First-principles data

Calculations on a substitutional Sb impurity at the Bi site in Mg2InBi (P4/mmm) (1 of 8 replaced) with PBEsol yield a near-Fermi-level density of states (DOS, window half-width ≈ 0.4 eV) of 0.389 states/eV per atom.
With optB88-vdW, we obtain for Ga3BAs4 (P3m1) a near-Fermi-level density of states (DOS, window half-width ≈ 0.4 eV) of 0.036 states/eV per atom.
With optPBE-vdW, we obtain for HfV3O8 (Pmmm) a near-Fermi-level density of states (DOS, window half-width ≈ 0.4 eV) of 0.554 states/eV per atom, a spin polarization near EF of 97.46 % and a largest local spin magnetic moment μ_spin of 1.104 Bohr magnetons.
When PtMn (P4/mmm) is measured, the ordered moment is 4.3 μB (powder, for Mn, 295 K, neutron diffraction). Calculations on PtMn (P4/mmm) with PBEsol yield a near-Fermi-level density of states (DOS, window half-width ≈ 0.4 eV) of 0.652 states/eV per atom and a largest local spin magnetic moment μ_spin of 3.498 Bohr magnetons.